Simulation summary

PBEsol+DMFT run on La2Ni4AsPN2 (Amm2) finished: largest lasting moment of a d shell in the paramagnet = 0.116 μB, largest instantaneous moment of a d shell = 1.060 μB, mass enhancement of the quasiparticles = 1.390
BEEF-vdW run on intermetallic Hf12CoPt3 (Fm-3) finished: calculated band gap = 0.0 eV
r2SCAN run on zirconium titanium nitride (Zr2TiN) (Immm), (100) slab, slab thickness = 9.9 Å finished: surface energy = 2.3 J/m²
PBEsol run on (100)-oriented TiGeO4 surface (I-4m2), slab thickness = 9.3 Å finished: electron affinity = 4.5 eV
r2SCAN+D3(BJ) run on indium gallium telluride (InGa2Te3) (Cm), free-standing 2D crystal, 1-layer finished: calculated smallest direct gap = 1.748 eV
PET-OMat-S (machine-learned potential) run on lanthanum platinum selenide (La6PtSe5) (C2/m), (010) slab, slab thickness = 19.1 Å finished: surface energy = 0.7 J/m²
HSE06 run on (10-10)-oriented intermetallic MnNi5 surface (P-62m), slab thickness = 7.4 Å (remark: doubtful: it includes the strain energy of another functional's geometry) finished: surface energy = 1.7 J/m²
BEEF-vdW run on indium telluride (In3Te) (Pnma) (remark: doubtful: it includes the strain energy of another functional's geometry) finished: formation energy = -0.1 eV per atom
r2SCAN run on Zr4Ag4Si5Ge3 (I-42m) finished: density of states within about 0.4 eV of the Fermi level = 0.376 states/eV per atom, energy of mixing from ZrAgGe2 and ZrAgSi2 in the P4/nmm structure = 11.01 meV/atom
PET-OMat-S (machine-learned potential) run on intermetallic NiAu3 (P4/mmm), Ag-on-Au substitution (next to 12 Au), sublattice concentration 1/24 finished: substitution energy = -0.2 eV
PBEsol run on calcium lanthanum nitride (CaLa4N4) (I4/m), (100) slab, slab thickness = 8.2 Å finished: work function = 2.1 eV
HSE06 run on rubidium oxide (Rb2O), slab model of the (10-10) surface, approximately 14 Å thick, with Cs on the outermost Rb sites finished: calculated smallest direct gap = 1.142 eV
r2SCAN run on intermetallic La3ScSn12 (P4/mmm), neutral Sn vacancy defect (site 1 of 5), 32 atoms per supercell, pure elements as reference (remark: doubtful) finished: formation energy = 0.6 eV
HSE06 run on magnesium actinium oxide (MgAc2O4) (I4/mmm), (100) slab, slab thickness = 5.9 Å finished: surface energy = 1.3 J/m²
r2SCAN run on indium gallium aluminum nitride (InGa2Al4N7) (R3m), neutral Al vacancy defect (site 4 of 4), 42 atoms per supercell finished: mean outward shift of the defect site's first shell of neighbours = 0.239 Å, largest shift of a host atom = 0.333 Å
HISS run on tin zirconium bromide (SnZrBr6) (R-3), (11-20) slab, slab thickness = 10.2 Å finished: calculated band gap = 3.2 eV
CHGNet 0.3.0 (machine-learned potential) run on Hg2B23P10As10Sb5 (P1), pair arrangement: intermediate (remark: doubtful: the cells may differ in a second way, such as a distortion that only some of them made, so their differences needn't come from the stated change) finished: interaction energy of the pair (negative for attraction) = -0.083 eV
PBEsol run on gallium aluminum nitride (GaAlN2) (Pca2_1), (100) slab, slab thickness = 5.4 Å finished: electron affinity = 3.5 eV
HSE06 run on (110)-oriented Ga2NP surface (Pmc2_1), slab thickness = 15.2 Å finished: calculated band gap = 1.8 eV
HSE06 run on (100)-oriented intermetallic VNi surface (P4/nmm), slab thickness = 8.8 Å finished: calculated band gap = 0.0 eV
HSE06 run on CaB2SiO6 (R-3) finished: calculated widest gap near the Fermi level = 7.819 eV, calculated gap between filled and empty levels = 7.819 eV
PBEsol run on TlCl (Fm-3m), (001) surface, 12.7 Å film finished: electron affinity = 2.7 eV
HSE06 run on LiNbO3 (Pm) finished: calculated widest gap near the Fermi level = 3.400 eV, calculated gap between filled and empty levels = 3.400 eV; vs experimental value: LiNbO3 (R3c): optical gap 3.83 eV (optical absorption)
r2SCAN+rVV10 run on magnesium manganese copper sulfide (MgMnCu2S4) (I-42m), (100) slab, slab thickness = 5.3 Å finished: magnetic moment = 0.4 μB per atom
HSE06 run on TaNbC2 (P-6m2) (remark: doubtful) finished: density of states within about 0.4 eV of the Fermi level = 0.311 states/eV per atom
r2SCAN run on In6Ga4As3P3Sb4 (C222) finished: formation energy = -0.3 eV per atom
r2SCAN run on FeCoPt4Ni4 (P4mm), (110) surface, 7.5 Å film finished: surface energy = 2.2 J/m²
BLYP run on (10-10)-oriented intermetallic PdAu3Cu2In3 surface (P-62m), slab thickness = 13.2 Å finished: work function = 4.3 eV
r2SCAN run on palladium zinc antimonide (Pd8Zn2Sb) (C2/m) finished: density of states within about 0.4 eV of the Fermi level = 0.421 states/eV per atom
LDA run on TaNbSn (I4mm), (100) surface, 3.5 Å film (remark: doubtful) finished: work function = 4.2 eV
r2SCAN+SOC run on calcium lanthanum silver selenide (CaLaAgSe3) (P2_1/m), (010) slab, slab thickness = 8.3 Å (remark: doubtful: it includes the strain energy of another functional's geometry) finished: surface energy = 0.5 J/m²
HSE06 run on Ruddlesden–Popper antiperovskite Li7O2Br3, neutral O vacancy defect, 24 atoms per supercell, pure elements as reference finished: formation energy = 6.6 eV